First-principles data

compound	space group	system	functional	remark	result	lab value
CaLa₂CSn	P4/mmm	neutral nitrogen at an interstitial site, 30-site supercell, all Δμ = 0 relative to the elemental phases	DFT-HSE06	doubtful: it includes the strain energy of another functional's geometry	formation enthalpy -0.08 eV	-
WTiMo2S8	P3m1	-	HISS	-	mean density of states in a window of roughly ±0.4 eV centred on EF 0.075 states/eV per atom	-
YbAl₂Ge₂	P3̄m1	-	HSE12s+SOC	-	computed bandgap 0.00 eV	-
Cu₂SiS₃	-	(010) thin film, ~11 Å thick, indexed on the ordered crystal's axes, outermost S replaced by Se	DFT-HSE06	-	computed bandgap 1.09 eV	-
Lu₂O₂S (lutetium oxysulfide)	P3̄m1	neutral interstitial oxygen, 30-atom simulation cell	DD-PBE0+SOC	-	computed widest band gap in the vicinity of the Fermi level 4.126 eV; computed electronic gap between occupied and empty levels 4.126 eV	undoped Lu2O2S (P-3m1): band gap = 4.48 eV (powder, diffuse reflectance)
Zr2PdZn2	P4/mbm	neutral H interstitial, 30-atom cell, from the pure elements	r2SCAN+SOC	doubtful: it includes the strain energy of another functional's geometry	formation enthalpy -0.58 eV	-
(100) Ti₂NiZn₅ surface	I4/mmm	3.8 Å slab	DFT-HSE06	-	computed bandgap 0.00 eV	-
HfZrTi₂Si₈	Pmm2	niobium substituting for zirconium, on 1 of 4 sublattice sites	DFT-r2SCAN	-	mean density of states in a window of roughly ±0.4 eV centred on EF 0.277 states/eV per atom	-
(010) V₅Cu surface	Cmmm	6.0 Å slab	BEEF-vdW	-	mean density of states in a window of roughly ±0.2 eV centred on EF 1.953 states/eV per atom	-
MgFeSn₂O₆	R3	neutral tin vacancy defect (site 1 of 2), 40-atom simulation cell	DFT-PBEsol	-	mean density of states in a window of roughly ±0.4 eV centred on EF 0.103 states/eV per atom; electron spin polarization in an energy window around EF -25.37 %; total spin moment ms of the cell 20 μB; maximum local spin moment 3.852 μB	-
Ta₂NbMo₂S₁₀	P1	-	SOGGA	-	mean density of states in a window of roughly ±0.4 eV centred on EF 0.425 states/eV per atom	-
PuH3	P-3m1	Hf substituting for Pu, 1 in 12	DFT-PBEsol	-	ΔE_sub -0.28 eV	-
Hf₂Zr₄Si₃	Amm2	-	r2SCAN+SOC	-	mean density of states in a window of roughly ±0.4 eV centred on EF 0.613 states/eV per atom; alloy formation enthalpy from the P6̄2m parent compounds Hf₂Si and Zr₂Si -27.79 meV per atom	-
VWMoRu	F4̄3m	-	LAK	-	mean density of states in a window of roughly ±0.4 eV centred on EF 0.877 states/eV per atom	-
NpS	Fm-3m	(001) surface, 8.1 Å film	DFT (LDA)	doubtful: the cell isn't fully relaxed	E_surf 1.26 J/m2	-
(001) Fe₈Al₂Si surface	C2/m	5.3 Å slab	DFT-PBEsol	-	E_surf 2.69 J/m2	-
NbPtSi	Pnma	-	optB88-vdW	-	mean density of states in a window of roughly ±0.4 eV centred on EF 0.574 states/eV per atom	-
Mo3Ru	Pm-3n	-	vdW-DF-C09	-	mean density of states in a window of roughly ±0.4 eV centred on EF 1.089 states/eV per atom	-
InAl3P2As2	Cm	(010) surface, 8.0 Å film	DFT-r2SCAN	-	electron affinity χ 4.06 eV	-
(112̄0) HgSbP surface	P3m1	9.6 Å slab	DFT-HSE06	-	valence band maximum below the vacuum level 4.32 eV	-
Ta5Rh4Pt	P4/mmm	(110) surface, 6.0 Å film	DFT-PBEsol	-	computed bandgap 0.00 eV	-
Ba₃FeO₄	R3̄c	-	DFT-r2SCAN	-	maximum local spin moment 3.213 μB	-
CsRbPdSe₂	C2/m	-	vdW-DF-cx	doubtful: it includes the strain energy of another functional's geometry	alloy formation enthalpy from the Immm parent compounds Rb₂PdSe₂ and Cs₂PdSe₂ 5.509 meV per atom	-
MgZn₃S₂Te₂	Pmm2	-	optPBE-vdW	-	computed bandgap 1.09 eV	-